Computed values

Compound, Space group, Case, lab value, Method, Electron work function [eV]
(110)-oriented Heusler YPd₂Pb surface, -, -, -, DFT (r2SCAN), 3.5
(001)-oriented Cs1 Pd1 Sb1 surface, P4/nmm, -, -, r2SCAN+rVV10, 1.6
(0001)-oriented α-Ti surface, -, -, work function = 4.45 eV ((0001) face), DFT (r2SCAN), 4.5
(001)-oriented Cu1 Sr1 surface, Pnma, -, -, DFT (r2SCAN), 2.5
ScO, Fm-3m, (100) surface, -, DFT (r2SCAN), 2.1
(112)-oriented Cu2 Ge2 Th1 surface, I4/mmm, -, -, r2SCAN+rVV10, 4.4
(001)-oriented Al3 Au1 Ir5 Zr1 surface, P4/mmm, -, -, DFT (r2SCAN), 4.6
(101̄1)-oriented B1 Pt2 surface, P6₃/mmc, -, -, r2SCAN+rVV10, 5.3
(112̄0)-oriented Ga1 In2 Ni2 surface, P3̄m1, no spin, -, DFT (r2SCAN), 4.5
LaRhSi, P4/nmm, (001) surface, -, r2SCAN+rVV10, 2.6
MoPt, Pmma, (100) surface, -, DFT (PBE), 5.0
(011)-oriented Al1 Ru2 Th2 surface, Immm, -, -, DFT (r2SCAN), 3.0
(001)-oriented Ba1 Li1 Pt1 surface, P4/nmm, -, -, DFT (r2SCAN), 2.2
(210)-oriented Au1 Ba2 Pd1 surface, Fm3̄m, -, -, DFT (r2SCAN), 2.1
(201)-oriented In1 La2 Pt2 surface, P4/mbm, -, -, DFT (r2SCAN), 3.1
(210)-oriented Li1 Pt1 Sr2 surface, Fm3̄m, -, -, DFT (r2SCAN), 2.7
CsNaPd4Ge4, Pmc21, (100) surface, -, DFT (r2SCAN), 1.1
SrPdAs, P63/mmc, (0001) surface, -, r2SCAN+rVV10, 1.6
(100)-oriented B1 ScSe surface, -, -, -, r2SCAN+rVV10, 3.2
(201)-oriented Ge3 Ir1 Th1 surface, Cmmm, -, -, r2SCAN+rVV10, 3.9
(100)-oriented cubic TiC surface, -, -, "work function = 4.1 eV (rocksalt, (100) face)", DFT (PBE), 4.6
(001)-oriented Bi1 Ta9 surface, Pmmn, -, -, r2SCAN+rVV10, 4.5
(111)-oriented Lu1 Ru1 surface, Pm3̄m, -, -, r2SCAN+rVV10, 3.8
(110)-oriented CsCl-type LiAu surface, Pm3̄m, -, -, DFT (r2SCAN), 3.8
(010)-oriented CrB-type ThCo surface, -, no spin, -, r2SCAN+rVV10, 2.8
KPt2Si2, I4/mmm, (001) surface, -, DFT (PBE), 1.7
(0001)-oriented Nb1 S2 Sn1 surface, P6̄m2, -, -, DFT (r2SCAN), 6.2
(010)-oriented Ba1 Pt1 surface, Cmcm, -, -, r2SCAN+rVV10, 2.1
(102)-oriented Cd1 Ge1 Rh2 surface, P4/mmm, -, -, DFT (r2SCAN), 4.8
(111)-oriented La3 Sc1 surface, Pm3̄m, -, -, DFT (PBE), 3.1
(100)-oriented Ca1 Rh1 Si1 surface, P2₁/c, -, -, DFT (r2SCAN), 2.7
(110)-oriented CsCl-type MgHg surface, -, -, -, DFT (PBE), 4.0